* PtInPb (P4/nmm), lattice parameters set to PtAlIn values: DFT-HSE06 computed bandgap energy 0.00 eV
* Ag₃NbSeTe₃ (R3m): DD-RSH-CAM computed bandgap energy 2.02 eV
* Cs₅CuAs₂ (R-3m): HSE12s computed bandgap energy 1.37 eV
* TaV₈Mo (C2/m): DFT-HSE06 computed bandgap energy 0.00 eV
* Sb₃Cl₁₄Br (I4/m): r²SCAN0 computed bandgap energy 2.08 eV
* SnSe (P21/m): SOGGA computed bandgap energy 0.42 eV [experiment: SnSe (orthorhombic GeS type, Pnma): band gap = 0.9 eV]
* Bi₄S₃Te₃ (R3m): rev-vdW-DF2 computed bandgap energy 0.30 eV [experiment: Bi2Te1.5S1.5 (alloy, R-3m): band gap = 0.2 eV (ARPES at 10-80 K)]
* C₇H₄F₂Se (P2₁/m), P = 0.5 GPa: rVV10 computed bandgap energy 1.10 eV
* C₁₀H₆In₂F₄N₄ (C2/m): PBEsol+D3 computed bandgap energy 3.31 eV
* Sr₃NiO₄ (R-3c): DFT-r2SCAN computed bandgap energy 1.16 eV
* MnRuGe (P6₃/mmc), lattice parameters set to MnCoGe values: DFT-HSE06 computed bandgap energy 0.00 eV
* SrCaCu2As2 (P-3m1), +0.75% uniaxial strain along [0001]: DFT-HSE06 computed bandgap energy 0.47 eV
* BiGe₆As (R3m): DFT-HSE06 computed bandgap energy 0.00 eV
* Sc2BiSbSe6 (Cm): HSE06+D3(BJ) computed bandgap energy 1.34 eV
* monoclinic WO3 (P21/c), +3% shear strain between [010] and [001]: HISS computed bandgap energy 3.50 eV [experiment: unstrained WO3 (P21/c): band gap = 2.6 eV (bulk)]
* MnFePd₂Ni₄ (Pmm2): optPBE-vdW computed bandgap energy 0.00 eV